Calculated properties

Calculations on Cd5Mg2STe6 (R3m, no. 160) (+2.4% biaxial strain in the (0001) plane) with PET-MAD-S 1.6 (machine-learned potential) yield an atomic volume of 34.1 Å³/atom.

Calculations on ordered InP0.6Sb0.4 (Imm2, no. 44) with PET-OMAD-S (machine-learned potential) yield a lowest optical-branch frequency at the BZ center (negative for an imaginary mode) of 31.68 cm-1, an orientation-averaged phonon thermal conductivity at 300 K of 8.563 W m⁻¹ K⁻¹ and an orientation-averaged phonon thermal conductivity at 300 K for isotopically pure material of 8.590 W m⁻¹ K⁻¹.

With DFT-LDA, we obtain for Sn4TiS4Se6 (P3m1) (remark: doubtful: the gap is so narrow that the bands may be inverted) a hole conductivity effective mass (directional harmonic mean) of 0.165 mₑ.

With TASK, we obtain for BaPb2I6 (R-3m) a hole conductivity effective mass (directional harmonic mean) of 2.083 mₑ.

With HSE06 hybrid DFT, we obtain for InLuO2Y (I4mm, no. 107) a density of states within about 0.2 eV of the Fermi energy of 0.259 states/eV per atom.

With PBEsol+DMFT, we obtain for YNiSi (P-6m2) a computed band gap E_g of 0.00 eV.

With HSE06 hybrid DFT, we obtain for AlCoIrSc (F-43m, no. 216) a computed band gap E_g of 0.00 eV.

With PET-OMat-S (machine-learned potential), we obtain for NbPt3 (Pm-3m, no. 221) (on the lattice of NbRh3) a lowest optical-branch frequency at the BZ center (negative for an imaginary mode) of 119.0 cm-1.

With OFR2, we obtain for CaGeNi (P4/nmm, no. 129) a heat of formation of -0.56 eV per atom.

Calculations on rock-salt InSe (+3% uniaxial strain along [001], other dimensions held) with r2SCAN-L yield a density of states within about 0.2 eV of the Fermi energy of 0.493 states/eV per atom, a ⟨v_F⟩ of 8.044 10⁵ m/s, a strain energy of 4.135 meV atom⁻¹ and a uniaxial stress (tension positive) of 1.476 GPa.

Calculations on Cd4HgTe5 (I-4m2) with r2SCAN meta-GGA yield a computed band gap E_g of 0.77 eV. As measured, Cd4HgTe5 (alloy, F-43m) has a band gap of 1.05 eV (300 K, optical transmission).

Calculations on ordered K0.5Na0.5LiTe (P4mm, no. 99) with GGA-PBEsol yield a m_e* of 0.24 mₑ.

Calculations on AsTi (P-6m2, no. 187) with MACE-MPA-0 (machine-learned potential) (remark: without LO-TO splitting) yield an ω_max(Γ) of 205 cm-1.

With GGA-PBEsol, we obtain for In3Ga2As5 (R3m) a heat of formation of -0.22 eV per atom.

Calculations on N3NbTa2 (Amm2, no. 38) with SevenNet-0 (machine-learned potential) (remark: without LO-TO splitting) yield an ω_max(Γ) of 571 cm-1.

Calculations on Mo with r2SCAN meta-GGA yield an electron-phonon interaction constant lambda of 0.420 and an electron mean free path (EMFP) at 300 K of 13.24 nm. Measurements on it find an electron–phonon coupling constant of 0.41 (bcc).

Calculations on AgBiBr2Cl4Fr2 (I4/mmm, no. 139) with GAM yield an orientationally averaged electronic relative permittivity ε_r,∞ of 4.008 and a directionally averaged long-wavelength refractive index of 2.002.

Calculations on F6In2Zr (C2/m, no. 12) with r2SCAN+SOC yield a computed lowest direct bandgap of 3.301 eV.

With HSE06 hybrid DFT, we obtain for TaMoW8 (P-1) an atomic volume of 16.0 Å³/atom.

Calculations on B4P3Sb (P3m1, no. 156) with PET-OMat-S (machine-learned potential) yield a lowest optical-branch frequency at the BZ center (negative for an imaginary mode) of 92.03 cm-1.

Calculations on ordered In0.5Ga0.25Al0.25Se (C2, no. 5) with GGA-PBEsol yield a lowest optical-branch frequency at the BZ center (negative for an imaginary mode) of 30.28 cm-1, an orientationally averaged electronic relative permittivity ε_r,∞ of 11.29 and a directionally averaged long-wavelength refractive index of 3.359.

With GGA-PBEsol, we obtain for Nb2O6Pb (C2/m, no. 12) a hole conductivity effective mass (directional harmonic mean) of 0.721 mₑ, a G_H of 43.79 GPa, an E_Hill of 113.9 GPa, a polycrystalline Poisson's ratio ν (Hill average) of 0.301 and an aggregate compressional wave velocity V_P of 5.002 km s⁻¹. As measured, Nb2O6Pb (Amm2) has a Young's modulus of 45 GPa (ceramic, 298 K, longitudinal direction, ultrasonic frequency, approximate) and a longitudinal speed of sound of 3.3 km/s (poled piezoelectric ceramic).

With GGA-PBEsol, we obtain for AlMg2Sn (I4/mmm, no. 139) an atomic volume of 20.9 Å³/atom.

Calculations on Ag5Pd (Cmmm, no. 65) (+1.6% biaxial strain in the (100) plane) with GGA-PBEsol yield a density of states within about 0.2 eV of the Fermi energy of 0.282 states/eV per atom, a strain energy of 2.694 meV atom⁻¹ and a ⟨σ_∥⟩ (tension positive) of 1.604 GPa.

With PET-OMat-S+D3(BJ) (machine-learned potential), we obtain for CdPRb (P4/nmm, no. 129) (remark: without LO-TO splitting) an ω_max(Γ) of 251 cm-1.

Calculations on Mg2PbS3 (P-3m1) (+2% biaxial strain in the (0001) plane, other dimensions held) with PBEsol+D3(BJ) yield a strain energy of 7.563 meV atom⁻¹ and a ⟨σ_∥⟩ (tension positive) of 3.117 GPa.

With GGA-PBEsol, we obtain for PtNiSi (F-43m) (on the lattice of PtPdSi) (remark: doubtful) a density of states within about 0.2 eV of the Fermi energy of 0.584 states/eV per atom, a ⟨v_F⟩ of 5.179 10⁵ m/s and a largest atomic spin magnetic moment of 0.000 Bohr magnetons.

Calculations on SrCO3 (R3m) with r2SCAN meta-GGA yield an atomic volume of 12.8 Å³/atom. When SrCO3 (Pnma) is measured, the volume is 12.95 Å³/atom (diffraction).

Calculations on Ba2GaPt3 (Pmm2, no. 25) with r2SCAN meta-GGA (remark: without LO-TO splitting) yield an ω_max(Γ) of 217 cm-1.

Calculations on BeCd4S5 (I-4m2, no. 119) with GGA-PBEsol (remark: without LO-TO splitting) yield an ω_max(Γ) of 501 cm-1.

Calculations on HfTi2C (Cmmm) with GGA-PBEsol yield a heat of formation of -0.47 eV per atom.

With GFN1-xTB (tight binding), we obtain for SnSi5 (Imm2) (-3% uniaxial strain along [001]) a strain energy of 5.029 meV atom⁻¹ and a uniaxial stress (tension positive) of -2.234 GPa.